Simulation summary

Formula; Space group; Functional; Result; measured
ordered BaBr₁.₅Cl₀.₅; P4̄m2, no. 115; r2SCAN+rVV10; "average net Bader charge per Ba atom 1.60 e; average net Bader charge per Br atom -0.79 e; average net Bader charge per Cl atom -0.83 e"; -
In₄LaSr₂Ba; R3̄m, no. 166; r2SCAN; "absorption cross section per unit volume of a small sphere in water from 400 to 700 nm 25 μm²/μm³; absorption cross section per unit volume of a small sphere in water from 700 to 1350 nm 6.4 μm²/μm³"; -
In₄RhNiSr₂; Amm2, no. 38; r2SCAN; "interband part of Im ε(ω) at a photon energy of 0.5 eV 63; interband part of Im ε(ω) at a photon energy of 0.75 eV 37; interband part of Im ε(ω) at a photon energy of 1 eV 30; interband part of Im ε(ω) at a photon energy of 1.25 eV 22; interband part of Im ε(ω) at a photon energy of 1.5 eV 17; interband part of Im ε(ω) at a photon energy of 2 eV 13"; -
Cu2GaSbS4; Pmn21; r2SCAN; "computed minimum direct band gap 1.07 eV; bandgap calculated with spin–orbit coupling (SOC) 0.75 eV"; -
C11H18N2O3S2; P-1; r2SCAN+rVV10; volume per atom 9.1 Å³ per atom; -
Al₂HgSe₃; C2/m, no. 12; r2SCAN+rVV10; formation energy per atom -0.72 eV/atom; -
Li₂O₂ (lithium peroxide); P4₂/mnm, no. 136; r2SCAN; computed minimum direct band gap 4.25 eV; Li2O2 (P63/mmc): optical gap 3.0 eV (powder, 295 K, UV/Vis diffuse reflectance)
SnLa₄As₂Te; P2/m, no. 10; HSE06; bandgap calculated with spin–orbit coupling (SOC) 0.00 eV; -
Ni5(SeO3)4Br2; P-1; r2SCAN+U; "average Bader volume of Ni 9.9 Å^3; average Bader volume of Se 16.2 Å^3; average Bader volume of Br 35.3 Å^3; average Bader volume of O 12.8 Å^3"; -
AlNi₉Nb₂; P4/mmm, no. 123; r2SCAN; DOS at the Fermi level 0.69 per eV per atom; -
PuIn₂KI₆; R3, no. 146; r2SCAN+rVV10; formation energy per atom -1.06 eV/atom; -
Pd₉NiMg₂; P4/mmm, no. 123; r2SCAN; "intraband plasma frequency 4.42 eV; rms electron group velocity at EF 3.41 ×10⁵ m/s; ρλ 11.2 ×10⁻¹⁶ Ω m²; minimum plasma frequency 4.13 eV; maximum plasma energy ħω_p 4.56 eV; ρ0λ along the best axis 10.5 ×10⁻¹⁶ Ω m²"; -